{"compound": "SrGaB2O6", "space_group": "R-3", "method": "r²SCAN+D4", "V/N [A^3/atom]": 11.2}
{"compound": "HfMoInN", "space_group": "P-3m1", "method": "DFT-PBEsol", "V/N [A^3/atom]": 15.4}
{"compound": "InAl4Sb5", "space_group": "Cm", "method": "r²SCAN+SOC", "V/N [A^3/atom]": 30.5}
{"compound": "Ba3LaO4", "space_group": "C2/m", "method": "vdW-DF2", "V/N [A^3/atom]": 21.4}
{"compound": "ZnCdSe2", "space_group": "P3m1", "system": "4 + 4 superlattice", "method": "PET-OMAD-S+D3(BJ) (machine-learned potential)", "V/N [A^3/atom]": 24.4}
{"compound": "Si2N2O (disilicon dinitride oxide)", "space_group": "Cmc2_1", "system": "-0.8% biaxial strain in the (100) plane", "method": "DFT-PBEsol", "V/N [A^3/atom]": 11.8, "expt.": "unstrained Si2N2O (Cmc21): volume 11.82 Å³/atom (diffraction)"}
{"compound": "GeSi7", "space_group": "P-4m2", "method": "PET-OMAD-S (machine-learned potential)", "V/N [A^3/atom]": 20.3}
{"compound": "YAgSe2", "space_group": "C2/m", "method": "DFT (LDA)", "V/N [A^3/atom]": 24.0}
{"compound": "PdAuAg", "space_group": "I4mm", "method": "SevenNet-l3i5 (machine-learned potential)", "V/N [A^3/atom]": 17.1}
{"compound": "Ti4Co7Ni", "space_group": "P2/m", "system": "at 20 GPa", "method": "DFT-r2SCAN", "V/N [A^3/atom]": 11.0}
{"compound": "V2WB6", "space_group": "R-3m", "method": "DFT-r2SCAN", "V/N [A^3/atom]": 8.1}
{"compound": "Cu2SiSe3", "space_group": "Cmc2_1", "method": "DFT-r2SCAN", "V/N [A^3/atom]": 20.7}
{"compound": "Cu2ScInS3Te", "space_group": "P1", "method": "DFT-r2SCAN", "V/N [A^3/atom]": 22.6}
{"compound": "TaMo2", "space_group": "P4/nmm", "method": "DFT-r2SCAN", "V/N [A^3/atom]": 16.4}
{"compound": "Zn3CdTe4", "space_group": "Amm2", "method": "DFT-r2SCAN", "V/N [A^3/atom]": 31.8}
{"compound": "Ag2AlGaS2Te2", "space_group": "P1", "method": "optB86b-vdW", "V/N [A^3/atom]": 25.6}